With HSE06, we obtain for HfIr2Ti (P4/mmm, No. 123) a calculated Eg of 0.00 eV. Calculations on AlAsB3N3 (Cm, No. 8) with HSE06 (remark: without LO-TO splitting) yield a highest-frequency Γ mode without LO–TO splitting of 1010 cm⁻¹. Calculations on In2PSb (Cm, No. 8) with HSE06 (remark: doubtful: it includes the strain energy of another functional's geometry) yield an enthalpy of mixing ΔH_mix from the P63mc end members InSb and InP of 56.18 meV atom⁻¹. Calculations on InIr2SiSr2 (P4mm, No. 99) with OFR2 yield an atomic volume of 23.8 Å3/atom. Calculations on F6NiSr (R-3m, No. 166) with PBEsol yield an atomic volume of 12.1 Å3/atom. As measured, it has a volume of 12.02 Å³/atom (diffraction). Calculations on Cd2MgS2Te (P3m1, No. 156) with PBEsol yield a second-order elastic constant C44 of 12.32 GPa, a VRH Poisson's ratio of 0.360, a longitudinal wave speed cL in a polycrystal of 3.975 km s⁻¹, a transverse sound velocity vt of the polycrystalline aggregate of 1.859 km s⁻¹ and a Debye temperature from elastic constants of 207.5 K. Calculations on CHf2Ru6 (Fm-3m, No. 225) with HSE06 (remark: doubtful: it includes the strain energy of another functional's geometry) yield a formation energy of -0.47 eV atom⁻¹. With LDA, we obtain for CoIn2Pd (Fm-3m, No. 225) a formation energy of -0.19 eV atom⁻¹. With LDA, we obtain for CoGe2 (Pnnm) (on the lattice of IrGe2) a calculated Eg of 0.00 eV. Experimentally, unstrained CoGe2 (phase not stated) has a band gap of 0 eV (metallic, no gap). Calculations on SnSi2 (P3m1) (+2.4% biaxial strain in the (0001) plane) with GFN1-xTB (tight binding) yield a strain energy per atom of 10.55 meV atom⁻¹ and a mean in-plane normal stress in the tension-positive convention of 2.660 GPa. Calculations on Ba2BiInS5 (Cmc21, No. 36) with r2SCAN+rVV10 yield an atomic volume of 27.2 Å3/atom. As measured, it has a volume of 27.36 Å³/atom (293 K, diffraction). With WC, we obtain for N6PSbZn4 (Cm, No. 8) (remark: doubtful: it includes the strain energy of another functional's geometry) a formation energy of -0.17 eV atom⁻¹. With revTPSS, we obtain for NaRhO2 (R3m) a formation energy of -1.09 eV atom⁻¹. Calculations on BaNi2Si (R-3m, No. 166) with r2SCAN yield a formation energy of -0.44 eV atom⁻¹. Calculations on L12 HfPt3 (Pm-3m) with r2SCAN yield a near-Fermi-level density of states (DOS, window half-width ≈ 0.2 eV) of 0.059 states/eV per atom. With PBEsol, we obtain for hcp Ru (P63/mmc) a near-Fermi-level density of states (DOS, window half-width ≈ 0.2 eV) of 0.788 states/eV per atom, an avg. Fermi velocity vF of 6.606 10⁵ m/s, a G_Hill of 220.9 GPa, an isotropic Young's modulus in the Voigt–Reuss–Hill (VRH) scheme of 547.5 GPa, a second-order elastic constant C11 of 635.1 GPa and a second-order elastic constant C12 of 199.2 GPa. As measured, it has a shear modulus of 172 GPa, a Young's modulus of 411.88 GPa, a C11 of 564 GPa (single crystal, 295 K, picosecond acoustics) and a C12 of 188 GPa.